DFT results

At the r²SCAN level, BaMgAsF [P4/nmm] shows a volume per atom of 23.2 Å³ per atom. At the r²SCAN level, CrNi₄ [I4/m] shows a mass density of 9.082 g/cm3, an average nearest-neighbour interatomic distance of 2.438 Å, a lattice parameter a of 5.521 Å, a lattice constant c of 3.441 Å and an average Cr-site bond length (12 nearest neighbors) of 2.452 Å. According to HSE06, Gd₂Si₂O₇ (gadolinium disilicate) [C2/m] (+1.5% biaxial strain in (100), no Poisson relaxation) has a magnetic moment per atom of 1.27 μB/atom. According to r2SCAN0, Ba2CdTeO6 [Fm-3m] has a computed direct band gap of 4.104 eV. When Ba2CdTeO6 (I4/m) is measured, the band gap is 3.3 eV (powder, diffuse reflectance). At the r²SCAN level, ordered Hf₀.₅Ti₀.₅Ni₃ [P-6m2] shows a volume per atom of 12.0 Å³ per atom. According to GFN1-xTB (tight binding), ordered Ge₀.₆Si₀.₄ [R-3m] ((0001) biaxial strain, ε = +4.5%) has an energy relative to the unstrained structure of 39.30 meV/atom and a mean biaxial stress (tension positive) of 5.331 GPa. According to HSE06, Hf₂MoSiC₄ [P3m1] has a DOS within ~0.2 eV of EF of 0.197 states/eV per atom, a Hill shear modulus of 33.27 GPa, a Hill-averaged Young's modulus of 94.26 GPa, a single-crystal elastic constant C11 of 278.1 GPa, a single-crystal elastic constant C12 of 136.9 GPa and a single-crystal elastic constant C13 of 126.9 GPa. According to SevenNet-l3i5 (machine-learned potential), Mo₂Co₃Cu [R-3m] has a softest optical mode frequency at q = 0 (negative if unstable) of 26.76 cm^-1. According to rigid-ion Morse (force field), Al4GeSiO10 [Amm2] (remark: doubtful: it relaxed to a cell whose proportions differ from the given one's by over 8%) has a Hill shear modulus of 87.63 GPa, a Hill-averaged Young's modulus of 229.1 GPa, a Poisson's ratio νH in the Hill approximation of 0.307, an aggregate compressional wave velocity VP of 8.888 km s⁻¹, a transverse acoustic velocity vT in polycrystalline form of 4.689 km s⁻¹ and an elastic-constant Debye temperature TD of 734.4 K. At the GGA-PBEsol level, SrMgZrPt₂ [I-4m2] shows a DOS within ~0.2 eV of EF of 0.792 states/eV per atom, a Hill shear modulus of 26.37 GPa, a Hill-averaged Young's modulus of 72.21 GPa, a single-crystal elastic constant C11 of 114.3 GPa, a single-crystal elastic constant C12 of 73.23 GPa and a single-crystal elastic constant C13 of 77.89 GPa. According to HSE06, CsKSn₂O₃ [C2] has a computed direct band gap of 2.162 eV, a harmonic average of the effective mass of holes over crystal directions of 0.342 m_e, a Hill shear modulus of 13.02 GPa, a Hill-averaged Young's modulus of 31.88 GPa, a Poisson's ratio νH in the Hill approximation of 0.225 and an aggregate compressional wave velocity VP of 2.870 km s⁻¹. At the r²SCAN level, CMo₂ [P-3m1] (+1.5% biaxial strain in (10-10), no Poisson relaxation) shows a softest optical mode frequency at q = 0 (negative if unstable) of 180.9 cm^-1.